Simulation summary

Ga₂AlAs₃ (gallium aluminum arsenide) in Imm2, biaxial ε_∥ = -0.8%, (001) plane
functional: PBE+D3(BJ)
computed smallest direct gap: 0.885 eV

γ-P₃N₅, (001) biaxial strain, ε_∥ = +2.4%, ε_⊥ = 0
functional: PBE0@PBE
computed smallest direct gap: 4.905 eV

high tridymite (SiO₂), [0001]–[11̄00] shear strain: +1.5%
functional: HSE06@PBE
computed smallest direct gap: 7.130 eV
experiment: unstrained SiO2 (P42/mnm): optical gap = 8.75 eV (single crystal, 290 K, optical absorption threshold)

Hf₂ZrTiO₈ (hafnium zirconium titanium oxide) in R3m
functional: BLYP
computed smallest direct gap: 2.099 eV

Ga₂In₂As₃P in P3m1
functional: r2SCAN meta-GGA
computed smallest direct gap: 0.460 eV

CdMgSiGeO₆ in R3, (0001) biaxial strain, ε_∥ = +2.25%, ε_⊥ = 0
functional: GLLB-SC
computed smallest direct gap: 4.641 eV

GeBi₃SbTe₇ in P3m1, biaxial ε_∥ = -3%, (0001) plane
functional: DFT-LDA
computed smallest direct gap: 0.471 eV

HfWGeSiO8 in P-1, on the lattice of HfPbGeSiO8
functional: r2SCAN meta-GGA
remark: doubtful: the gap is so narrow that the bands may be crossed or inverted
computed smallest direct gap: 0.162 eV

rock-salt PbSe in Fm-3m
functional: PW91
computed smallest direct gap: 0.382 eV
experiment: smallest direct gap = 0.29 eV (rocksalt, 300 K)

CuP₂SbSe₆ in P3̄1c
functional: GLLB-SC
computed smallest direct gap: 1.524 eV

Pb4SSe3 in I4/mmm, +1.5% uniaxial strain along [001]
functional: DFT (PBEsol)
computed smallest direct gap: 0.157 eV

Sc₅AlN₆ (scandium aluminum nitride) in C2/m
functional: HSE06 hybrid DFT
computed smallest direct gap: 1.502 eV

LiNaB₂F₈ in Amm2, biaxial ε_∥ = -0.5%, (010) plane
functional: HSE06@PBE
computed smallest direct gap: 10.76 eV

ordered Cd₀.₅Zn₀.₅S in P3m1
functional: GW (G0W0 from PBE)
computed smallest direct gap: 2.268 eV

orthorhombic PbBaO₃
functional: HSE06@PBE
computed smallest direct gap: 0.504 eV

CuNbO₃ (copper niobium oxide) in R3c
functional: HSE03
computed smallest direct gap: 1.798 eV
experiment: CuNbO3 (C2/m): smallest direct gap = 2.09 eV (powder, diffuse reflectance)